| crystal | symmetry | case | method | remark | result | lab value |
|---|---|---|---|---|---|---|
| K2MnCl4Br2 | I4/mmm | - | N12 | - | largest spin moment on one atom 2.764 μB; magnetocrystalline anisotropy (positive for an easy axis) -0.059 meV/atom; magnetocrystalline anisotropy per volume (positive for an easy axis) -0.347 MJ/m³; orbital moment of the most magnetic element -0.004 μB | - |
| C8H8I4 | P21/c | +3% uniaxial strain along [010], other dimensions held | r2SCAN+D3(BJ) | - | mean distance to the nearest neighbour 1.345 Å; shortest distance from I to its first shell of neighbours 2.108 Å; longest distance from I to its first shell of neighbours 2.114 Å | - |
| MnRh | Pm-3m | - | DFT-r2SCAN | - | volume 14 Å³ per atom | volume = 14.10 Å³/atom (diffraction) |
| tetragonal AgNaIn₂S₄ | I4̄2m, no. 121 | - | DFT-PBEsol | - | electron effective mass 0.17 electron masses | - |
| rhombohedral BaFeNiP₂O₈ | R3, no. 146 | - | DFT-PBEsol | - | volume 12 Å³ per atom | - |
| tetragonal Pd₈Li | I4/mmm, no. 139 | - | r2SCAN+rVV10 | - | density of states within about 0.2 eV of the Fermi level 1.197 states/eV per atom | - |
| orthorhombic BaZn₂O₃ | Immm, no. 71 | - | MS2 | doubtful: it includes the strain energy of another functional's geometry | formation energy -1.9 eV per atom | - |
| Hf2TaMoS8 | P3m1 | - | rVV10 | - | bulk modulus 44 GPa | - |
| rhombohedral Cd₅Hg₂S₆Se | R3m, no. 160 | - | AK13 | - | electron effective mass 0.24 electron masses | - |
| tetragonal Hf₅Cd₄Al | P4/mmm, no. 123 | - | DFT-HSE06 | - | calculated band gap 0.0 eV | - |
| rhombohedral Sn₇Pb₂Si₅ | R3m, no. 160 | - | DFT-PBEsol | - | calculated band gap 0.0 eV | - |
| orthorhombic CrSiO₃ | Pmma, no. 51 | ++− spin pattern | DFT-HSE06 | - | calculated band gap 3.4 eV | - |
| monoclinic Mg₂Ir₂Ga₃ | C2/m, no. 12 | biaxially strained by +2.4% in the (001) plane, cell otherwise fixed | DFT (LDA) | - | density of states within about 0.2 eV of the Fermi level 0.389 states/eV per atom | - |
| ZrRuSi | Pnma | - | PET-OMat-S (machine-learned potential) | - | volume 16 Å³ per atom | ZrRuSi (P-62m): volume = 15.78 Å³/atom (diffraction) |
| tetragonal K₅PdAgO₂ | P4/mmm, no. 123 | - | DFT (LDA) | doubtful: it includes the strain energy of another functional's geometry | formation energy -0.7 eV per atom | - |
| HgZnS2 | P63mc | on the lattice of HgZnSe2 | PET-OMat-S (machine-learned potential) | - | lowest optical phonon at the zone centre (negative if imaginary) 25.81 cm⁻¹ | - |